Computed values

crystal	space group	system	method	remark	result	measured
ScPo	P63/mmc	(11-20) surface, 8.0 Å film	DFT-r2SCAN	-	mean distance to the nearest neighbour 2.909 Å; distance between the film's outermost nuclei 6.661 Å; shortest distance between two atoms 2.835 Å	-
Zn2Cd3HgS4Se2	P1	-	PET-OMat-S (machine-learned potential)	-	energy of formation -0.58 eV per atom	-
Ruddlesden–Popper Sr3Ti2O7	I4/mmm	H substitutional on O (site 2 of 3), 1-in-14 replacement	DFT-PBEsol	doubtful: the cell isn't fully relaxed	calculated widest gap near the Fermi level 2.318 eV; calculated gap between filled and empty levels 0.000 eV	undoped Sr3Ti2O7 (I4/mmm): band gap = 3.14 eV (powder, UV-visible diffuse reflectance)
AuCuSn2	P-1	Ga substituting for Sn (site 3 of 3), 1 in 12	DFT-r2SCAN	-	lattice constant a 4.259 Å; lattice constant b 5.257 Å; lattice constant c 11.15 Å; mean distance from the doped site to its 6 nearest neighbours 2.697 Å; change in volume per atom -1.563 %	-
Pd2BiTe3	P-3m1	-	DFT-PBEsol	-	density of states within about 0.4 eV of the Fermi level 0.481 states/eV per atom	-
WMo4S4Se6	Cm	ultrathin sheet, 2L	N12	doubtful	ionization potential 5.21 eV	-
LaCuO3	R-3c	Sb substituting for Cu, 1 in 8	DFT-PBEsol	-	density of states within about 0.4 eV of the Fermi level 0.284 states/eV per atom	-
Zr2MnRh	P4/mmm	-	HISS	-	mean Fermi velocity 4.797 10⁵ m/s	-
Ti5MoCu2	I4/mmm	-	DFT-HSE06	-	calculated band gap 0.00 eV	-
(110)-oriented Ca8Ga2Si surface	C2/m	9.9 Å thick	MACE-MPA-0 (machine-learned potential)	-	surface energy 0.59 J/m²	-
V3B2	P4/mbm	(100) surface, 8.5 Å film	DFT-PBEsol	-	density of states within about 0.2 eV of the Fermi level 0.692 states/eV per atom	-
Ni3Sn2Sb2	Cm	(010) surface, 10.1 Å film	DFT-r2SCAN	-	surface energy 0.93 J/m²	-
Rb2VCl5Br	I4mm	-	DFT-r2SCAN	-	lattice constant a 7.075 Å; lattice constant c 10.12 Å	-
Rh2AgGa2	P4/mbm	-	r²SCAN+D3(BJ)-ATM	-	calculated band gap 0.00 eV	-
Ir8Al7Co	I4/mmm	small pair separation	DFT-r2SCAN	-	shortest distance between the two Co atoms 2.965 Å	-
Fe8Al5ZnGe2	I4mm	middle one of the dopant pairs	PBEsol+DMFT	-	largest lasting moment of a d shell in the paramagnet 1.294 μB; largest instantaneous moment of a d shell 2.010 μB	-
(10-10)-oriented BaMo3Se3 surface	P63/m	7.7 Å thick	HISS	-	density of states within about 0.2 eV of the Fermi level 0.207 states/eV per atom	-
Mg2MnI6	-	neutral vacant I site in a sheet, supercell size: 36 atoms, reference: pure elements	DFT-PBEsol	-	defect formation energy 2.87 eV	-
HfPt2Pb	P4/mmm	-	BEEF-vdW	doubtful: the cell and its end members may not have kept one structure	energy of mixing from Hf3Pb and Pt3Pb in the Pm-3m structure -333.3 meV/atom	-
RhSbO4	I41md	-	DFT-r2SCAN	-	lattice constant a 6.553 Å; lattice constant c 6.245 Å	-
Mg3Ni2In2	R-3m	-	PET-OMat-S (machine-learned potential)	-	shear modulus (Hill average) 26.64 GPa; Young's modulus (Hill average) 70.45 GPa; elastic constant C11 127.3 GPa; elastic constant C12 79.57 GPa; elastic constant C13 32.87 GPa; elastic constant C33 83.81 GPa	-
Nb3WMo2	Cm	-	DFT-HSE06	-	density of states within about 0.2 eV of the Fermi level 0.525 states/eV per atom	-
KVS2O8	R-3	F substitutional on O (4-fold site), 1-in-32 replacement	LC-ωPBE	doubtful	calculated widest gap near the Fermi level 4.370 eV	-
(110)-oriented AuZn2Ga surface	P4/mmm	12.3 Å thick	HSE12	-	work function 4.29 eV	-